According to rVV10, S₂SnZn (R3m) (P = 1 GPa) has a lowest zone-center optical phonon frequency (negative if imaginary) of 39.80 1/cm. At the HSE level, BrCsO₄ (F4̄3m) shows a volume of 23.7 Å3/atom. Experimentally, BrCsO4 (I41/amd) has a volume of 20.42 Å³/atom (diffraction). At the r²SCAN level, CsI₄K₂Rb (P2/m) shows an average distance from the I site to its 6 nearest neighbors of 3.676 Å. At the PBEsol+DMFT level, CoMn3B2 (Fmm2) shows a largest lasting magnetic moment of any d shell in the paramagnetic regime of 1.515 μB, a largest instantaneous d-electron local moment of 2.430 μB and a mass enhancement m*/m of 2.393. At the r²SCAN level, RbBrF2 (R-3m) (-0.75% biaxial strain in the (0001) plane) shows an εs of 5.1. At the AM05 level, ZnCd3Te3S (Cm) shows a volume of 30.3 Å3/atom. According to HSE, BrGeI₂In (Cm) has a calculated band gap of 2.16 eV. At the r²SCAN level, ferroelectric orthorhombic HfO₂ (-3% [010] uniaxial strain, lateral dimensions fixed) shows a calculated minimum direct energy gap of 5.076 eV. Measurements on unstrained HfO2 (monoclinic, P21/c) find a smallest direct gap of 5.61 eV (powder, 300 K, diffuse reflectance). According to SevenNet-0 (machine-learned potential), La₃S₄Sc (Pm3̄m) has a polycrystalline shear wave velocity of 2.417 km s⁻¹ and a Debye temperature derived from elastic moduli of 281.1 K. At the GGA-PBEsol level, Au2CrO2 (P-3m1) (-0.5% biaxial strain in the (0001) plane) shows a spin polarization near the Fermi level of 84.91 %, a maximum local spin moment of 2.263 μB, an energy relative to the unstrained structure of 0.632 meV per atom and a direction-averaged in-plane stress σip (positive for tension) of -1.487 GPa. At the HSE level, OsRh₂Ta (C2/m) shows a volume of 14.4 Å3/atom. At the HSE level, Ba2MgAu (P4/mmm) shows a volume of 37.0 Å3/atom. At the rSCAN level, HfS (P63/mmc) shows an electronic DOS in a window of about ±0.2 eV centered on the Fermi energy of 0.288 states/eV per atom and an average band velocity magnitude at EF of 5.162 10⁵ m/s. According to r²SCAN, BaCrNiAs2 (I-4m2) (+1.2% biaxial strain in the (100) plane) (remark: doubtful) has a volume of 21.5 Å3/atom. At the MACE-MPA-0 (machine-learned potential) level, Al₂As₅B₂In (R3m) shows a volume of 21.0 Å3/atom. At the PBEsol+D3 level, CaMgBiI (R-3m) shows a calculated minimum direct energy gap of 1.594 eV. According to HISS, CuSSbSi (R3m) has a calculated band gap of 1.27 eV. According to HSE, Mn₄SSe₃ (Cm) (remark: not the ground state) has a magnetic moment per atom of 2.50 μB/atom. According to r²SCAN, Cd₄SeSn₂Te₅ (P3m1) (remark: doubtful) has an electronic DOS in a window of about ±0.4 eV centered on the Fermi energy of 0.205 states/eV per atom. According to MACE-MPA-0 (machine-learned potential), Cu₂GePd₃ (Cmmm) (remark: without LO-TO splitting) has a highest optical phonon frequency at Γ of 203 1/cm. At the HSE level, In₂Ru₃W (P4/mmm) shows a calculated band gap of 0.00 eV. At the BEEF-vdW level, FeIr₇ (Fm3̄m) (P = 10 GPa) (remark: not the ground state) shows a volume of 14.0 Å3/atom. According to revTPSS, Cl₆PbRbSb (P312) has a calculated band gap of 3.08 eV. According to r²SCAN, Ni₄RuTa (F4̄3m) has a magnetic moment per atom of 0.30 μB/atom.